Calculated properties

Li2TiF6 (lithium titanium fluoride) in #162, F-site O, O doping level: 16.7% | HSE (remark: doubtful) | calculated widest gap near the Fermi level 3.351 eV
Mg2NbIr in F-43m, neutral Ir vacancy, 64-atom cell | optB88-vdW | calculated widest gap near the Fermi level 0.217 eV | calculated gap between filled and empty levels 0.000 eV
ZrSrAs2O8 in #12, As-site Sb, 1 in every 6 substituted | HSE | calculated widest gap near the Fermi level 5.290 eV | calculated gap between filled and empty levels 5.290 eV
ordered Sn0.1875Ge0.75Si0.0625 in #156, Sn-site C (site 2 of 3), 1 in every 9 substituted | LC-ωPBE (remark: doubtful) | calculated widest gap near the Fermi level 4.122 eV | calculated gap between filled and empty levels 4.122 eV
SnMg2SiN4 in #121, Si-site Ge, 1 in every 5 substituted | HSEsol | calculated widest gap near the Fermi level 2.585 eV | calculated gap between filled and empty levels 2.585 eV
ordered Ga0.625Al0.375N in #6, Ga-site In (site 2 of 5), In doping level: 10% | SCAN0 | calculated widest gap near the Fermi level 4.568 eV | calculated gap between filled and empty levels 4.568 eV
ordered SnS1.6Se0.4 in #164, S-site Cl (site 3 of 4), 1 in every 24 substituted | rVV10 (remark: doubtful) | calculated widest gap near the Fermi level 0.496 eV; vs expt.: undoped SnS1.6Se0.4 (alloy, P-3m1): band gap = 1.9 eV (300 K, piezoreflectance)
ordered Ga0.25Al0.75Sb in #121, Sb-site Sn, 1 in every 20 substituted | MS1 | calculated widest gap near the Fermi level 0.995 eV | calculated gap between filled and empty levels 0.000 eV
SrSiO3 in P-1, Cr substituting for Si (site 3 of 3), 1 in 6 | HSE | calculated widest gap near the Fermi level 4.007 eV | calculated gap between filled and empty levels 4.007 eV | net spin moment of the cell 2 μB | largest spin moment on one atom 1.589 μB
Bi4As2S3 in #164, neutral S vacancy (3-fold site), 36 atoms per supercell | CAM-B3LYP (remark: doubtful: the k-mesh, or the interpolation on it, may be too coarse) | calculated widest gap near the Fermi level 1.383 eV | calculated gap between filled and empty levels 1.383 eV
MgMnCr4Se8 in I-4m2, Cd substituting for Cr, 1 in 8 | HSE | calculated widest gap near the Fermi level 0.727 eV | calculated gap between filled and empty levels 0.000 eV | net spin moment of the cell 30 μB | largest spin moment on one atom 4.431 μB
BiTaO4 in Pnc2 | HISS | calculated widest gap near the Fermi level 5.059 eV | calculated gap between filled and empty levels 5.059 eV; vs expt.: BiTaO4 (P-1): band gap = 2.77 eV (powder, UV-visible diffuse reflectance)